{"compound": "K2Na3Ag3Se4 (potassium sodium silver selenide)", "space_group": "#8", "method": "MACE-MPA-0 (machine-learned potential)", "volume [Å3/atom]": 29.1}
{"compound": "GaAl2PAs2", "space_group": "#156", "method": "PBEsol+D3", "volume [Å3/atom]": 21.8}
{"compound": "intermetallic NiCu2", "space_group": "#139", "method": "DFT (PBEsol)", "volume [Å3/atom]": 11.0}
{"compound": "IrPtSi2 (iridium platinum silicide)", "space_group": "#11", "system": "(010) plane strained biaxially by +1.5%", "method": "DFT (PBEsol)", "volume [Å3/atom]": 14.7}
{"compound": "Na2MgZnAs2 (sodium magnesium zinc arsenide)", "space_group": "#115", "system": "(001) plane strained biaxially by -2%", "method": "PET-MAD-S 1.6 (machine-learned potential)", "volume [Å3/atom]": 20.6}
{"compound": "intermetallic CoFe", "space_group": "#65", "method": "DFT (PBEsol)", "volume [Å3/atom]": 11.0, "experiment": "CoFe (Pm-3m): volume 11.66 Å³/atom (diffraction)"}
{"compound": "intermetallic Au2Bi", "space_group": "#194", "system": "1 GPa", "method": "PBE+D3", "volume [Å3/atom]": 21.6, "experiment": "Au2Bi (Fd-3m) at ambient pressure: volume 20.87 Å³/atom (diffraction)"}
{"compound": "Mg3ZnSeTe3", "space_group": "R3m", "method": "DFT (PBE)", "volume [Å3/atom]": 31.3}
{"compound": "In2GaSb3 (indium gallium antimonide)", "space_group": "#44", "method": "DFT (PBEsol)", "volume [Å3/atom]": 32.3}
{"compound": "AlPS4", "space_group": "P-42c", "system": "+2.4% biaxial strain in the (001) plane", "method": "PBE+D3(BJ)", "volume [Å3/atom]": 23.7, "experiment": "unstrained AlPS4 (P222): volume 23.99 Å³/atom (diffraction)"}
{"compound": "Si2N2O", "space_group": "Cmc21", "method": "PET-MAD-S 1.6 (machine-learned potential)", "volume [Å3/atom]": 11.9, "experiment": "volume 11.70 Å³/atom (diffraction)"}
{"compound": "ScAlP2 (scandium aluminum phosphide)", "space_group": "#156", "system": "2 GPa", "method": "PET-OMat-S (machine-learned potential)", "volume [Å3/atom]": 22.9}
{"compound": "AuAlSe2 (gold aluminum selenide)", "space_group": "#156", "method": "MACE-MPA-0 (machine-learned potential)", "volume [Å3/atom]": 25.5}
{"compound": "ordered Ga0.5Al0.5N", "space_group": "#8", "method": "DFT (LDA)", "volume [Å3/atom]": 10.7}
{"compound": "CsCl-type LiAg", "space_group": "#221", "method": "DFT (PBE)", "volume [Å3/atom]": 16.0, "experiment": "volume 15.90 Å³/atom (diffraction)"}
{"compound": "LaCu2In", "space_group": "Fm-3m", "system": "-3% uniaxial strain along [111]", "method": "PET-OMat-S (machine-learned potential)", "volume [Å3/atom]": 20.1, "experiment": "unstrained LaCu2In (Fm-3m): volume 20.14 Å³/atom (diffraction)"}
{"compound": "intermetallic Zr2Ag", "space_group": "#139", "system": "1.5 GPa", "method": "EAM (force field)", "remark": "doubtful: it relaxed to a cell whose proportions differ from the given one's by over 8%", "volume [Å3/atom]": 21.1, "experiment": "Zr2Ag (I4/mmm) at ambient pressure: volume 21.08 Å³/atom (diffraction)"}
{"compound": "NbN (niobium nitride)", "space_group": "#225", "method": "DFT (PBE)", "volume [Å3/atom]": 10.9, "experiment": "volume 10.57 Å³/atom (diffraction)"}
{"compound": "InGa2Al2As5 (indium gallium aluminum arsenide)", "space_group": "#8", "system": "(001) plane strained biaxially by -2%", "method": "DFT (r2SCAN)", "volume [Å3/atom]": 23.2}
{"compound": "ZnGeN2", "space_group": "#46", "system": "5 GPa", "method": "DFT (PBEsol)", "volume [Å3/atom]": 12.5, "experiment": "ZnGeN2 (Pna21) at ambient pressure: volume 11.40 Å³/atom (diffraction)"}
{"compound": "Sr2PbRuO6 (strontium lead ruthenium oxide)", "space_group": "#87", "method": "MACE-MPA-0 (machine-learned potential)", "volume [Å3/atom]": 14.5}
{"compound": "B2 BeCo", "method": "DFT (PBEsol)", "volume [Å3/atom]": 8.4, "experiment": "volume 8.85 Å³/atom (diffraction)"}
{"compound": "TiGeC2", "space_group": "P63mc", "method": "PET-MAD-S 1.6 (machine-learned potential)", "volume [Å3/atom]": 12.6}
{"compound": "spinel ZnCr2S4", "space_group": "Fd-3m", "system": "-1.5% uniaxial strain along [001]", "method": "DFT (PBE)", "volume [Å3/atom]": 18.0, "experiment": "unstrained ZnCr2S4 (Fd-3m): volume 17.72 Å³/atom (diffraction)"}